Computed values

HfPtZr2Te8, sheet | PBEsol (remark: doubtful: it includes the strain energy of another functional's geometry) | energy of formation -0.6 eV/atom
GeSi5 (#10) | GFN1-xTB (tight binding) | calculated band gap 0.4 eV
Fe-Co-Ni compound Fe3Co2Ni7 (#38) | MACE-MPA-0 (machine-learned potential) | energy of formation -0.1 eV/atom
calcium titanium tin oxide (Ca2TiSnO6) (#225) | PBEsol | energy of formation -2.7 eV/atom
IrIn3 (P42/mnm) | LDA | density of states within about 0.4 eV of the Fermi level 0.302 states/eV per atom
gallium nitride (GaN), +1.6% biaxial strain in the (11-20) plane | GFN1-xTB (tight binding) | volume 13 Å³/atom; vs lab value: unstrained GaN (P63mc): volume = 11.52 Å³/atom (diffraction)
In4N3F3 (#5) | PET-MAD-S 1.6 (machine-learned potential) | volume 14 Å³/atom
WSe2, sheet | PBE0@PBE | calculated smallest direct gap 2.853 eV
Ta2SiS2 (#166) | PBE+D3(BJ) | volume 18 Å³/atom
titanium tin oxide (TiSnO4) (#30) | PBE | volume 12 Å³/atom
rubidium hafnium fluoride (Rb2HfF6) (#164) | PBEsol | calculated band gap 7.0 eV
BiSb3Te6 (#8), +1.2% biaxial strain in the (100) plane | PBE+D3(BJ) | volume 32 Å³/atom
cubic perovskite CsSnF3 | r²SCAN | calculated band gap 1.7 eV
tantalum niobium nitride (TaNb2N3) (#187), -1% uniaxial strain along [11-20] | PBEsol | density of states within about 0.2 eV of the Fermi level 0.088 states/eV per atom | energy relative to the unstrained cell 1.847 meV/atom | uniaxial stress, positive in tension -5.550 GPa
titanium platinum silicide (TiPtSi2) (#47) | PBEsol | volume 14 Å³/atom
In3GaPSb3 (Pmm2), +2.25% biaxial strain in the (001) plane | PBEsol | energy relative to the unstrained cell 6.312 meV/atom | mean in-plane stress, positive in tension 1.383 GPa
barium cobalt vanadium oxide (Ba2CoVO6) (#25) | PBE | calculated band gap 0.0 eV
platinum silicide (PtSi) (#198) | SevenNet-0 (machine-learned potential) | volume 15 Å³/atom; vs lab value: PtSi (Pnma): volume = 14.95 Å³/atom (diffraction)
hafnium titanium tin sulfide (Hf2TiSnS8), 2D sheet | PBEsol | ionization energy 6.3 eV
Al4SbAs3 (#215), +3% uniaxial strain along [001] | GFN1-xTB (tight binding) | volume 23 Å³/atom
B2NP (#156), at 6 GPa | r2SCAN+D3(BJ) | lattice constant a 2.683 Å | lattice constant c 17.75 Å | density 2.998 g/cm³ | mean distance to the nearest neighbour 1.671 Å | shortest distance from P to its first shell of neighbours 1.792 Å | longest distance from P to its first shell of neighbours 1.904 Å
CsCl-type HfCo, at 12 GPa | MS2 (remark: not the ground state) | mean Fermi velocity 5.782 10⁵ m/s | spin polarisation near the Fermi level 60.07 %
ZrSiC2 (#186), -1.2% biaxial strain in the (0001) plane | PBEsol | strain normal to the (0001) plane 0.637 %
α-quartz SiO2 (P3121), -3% biaxial strain in the (0001) plane, other dimensions held | PBE | calculated band gap 6.0 eV; vs lab value: unstrained SiO2 (quartz, P3121): band gap = 9.0 eV (approximate)
L12 Pt3Sn (#221) | PBEsol | lattice constant a 4.006 Å | density 18.18 g/cm³ | mean distance to the nearest neighbour 2.833 Å | shortest distance from Sn to its first shell of neighbours 2.833 Å | longest distance from Sn to its first shell of neighbours 2.833 Å; vs lab value: a = 4.01 Å (L1_2, 298 K)
Pd6GeSi2 (#174), +1.5% biaxial strain in the (0001) plane | PBE+D2 (remark: doubtful: the k-mesh, or the interpolation on it, may be too coarse) | density of states within about 0.2 eV of the Fermi level 0.224 states/eV per atom
Mg2SiO4 (#164), +3% biaxial strain in the (10-10) plane, other dimensions held | PBEsol | lowest optical phonon at the zone centre (negative if imaginary) 141.0 cm⁻¹
trigonal Te | r2SCAN+D3(BJ) (remark: without LO-TO splitting) | top optical phonon 137 cm-1; vs lab value: highest zone-centre phonon = 141.2 cm⁻¹ (powder, Raman)
hafnium niobium titanium oxide (HfNbTi2O8) (#3) | PBEsol (remark: doubtful) | density of states within about 0.4 eV of the Fermi level 0.324 states/eV per atom | spin polarisation near the Fermi level 32.92 %
Ti-Cu compound TiCu (#166) | PET-MAD-S 1.6 (machine-learned potential) | lowest optical phonon at the zone centre (negative if imaginary) 101.2 cm⁻¹
antiperovskite Ni2Fe2N (#123) | MACE-MPA-0 (machine-learned potential) | energy of formation -0.1 eV/atom
half-Heusler MgAuSn (#216), at 6 GPa | PBE | lattice constant a 6.354 Å | density 8.803 g/cm³ | mean distance to the nearest neighbour 2.751 Å | shortest distance from Au to its first shell of neighbours 2.751 Å | longest distance from Au to its first shell of neighbours 2.751 Å | change in volume -7.025 %; vs lab value: MgAuSn (F-43m) at ambient pressure: a = 6.41 Å (diffraction)